Calculated properties

| formula | space group | case | experiment | theory | remark | result |
|---|---|---|---|---|---|---|
| (010)-oriented γ-TeO2 surface | - | film 5.1 angstroms in thickness | - | GGA-PBE | - | VBM depth below vacuum 5.91 eV |
| alpha-AgF2 | Pbca | - | volume 13.80 Å³/atom (diffraction) | PBE+D3(BJ) | - | cell volume per atom 14.4 Å³ per atom |
| TiBr3 | P-1 | sheet, 1 layer | - | LDA | doubtful: it includes the strain energy of another functional's geometry | ΔH_f -1.57 eV atom⁻¹ |
| 2H-SnS2 | P-3m1 | - | formation enthalpy -154 kJ/mol, or -0.532 eV/atom (298 K) | PBE+D2 | doubtful: it includes the strain energy of another functional's geometry | ΔH_f -0.48 eV atom⁻¹ |
| ordered Mg0.6Zn0.4O | - | (100)-oriented slab, thickness ≈ 13 Å, indexed as {211} in the underlying cubic cell, Cu substituted for the outermost Zn | - | GGA-PBEsol | - | mean nearest-neighbour distance 2.017 Å; distance between the outermost atomic planes 11.73 Å; substituent–host NN distance in the slab 1.876 Å |
| (100)-oriented Cd4LaNaP4 surface | P2/m | film 7.0 angstroms in thickness | - | HSE06@PBE | - | calculated minimum vertical band gap 1.686 eV |
| NiCoSi | F-43m | point defect Si_Co⁰, 24-atom supercell | - | GGA-PBE | - | density of states within about 0.4 eV of the Fermi energy 1.147 states/eV per atom; DOS spin polarization near E_F -49.19 %; net spin magnetic moment per cell 8.718 μ_B; highest spin moment of any atom 1.121 μ_B |
| TiHfLaKO6 | F-43m | - | - | GGA-PBE | - | mean electronic dielectric constant ε_∞ 5.605; long-wavelength refractive index n_∞ averaged over polarisation directions 2.367; birefringence Δn (n_e − n_o) 0.000 |
| LaSi2TaO8 | I-4m2 | point defect V_Si⁰ (site 2 of 2), 48-atom cell, μ_i = μ_i(pure element) | - | optB88-vdW | doubtful: it includes the strain energy of another functional's geometry | E_form 8.80 eV |
| (11-20)-oriented Al2GaAs3 surface | P3m1 | film 4.0 angstroms in thickness | - | LDA | - | calculated E_gap 1.76 eV |
| (010)-oriented ordered W0.5Mo0.5 surface | Cmmm | film 11.2 angstroms in thickness | - | EAM (force field) | - | surface energy σ 2.38 J/m2 |
| CuLiCl2 | P3m1 | - | - | GGA-PBE | - | bulk modulus B 34 GPa |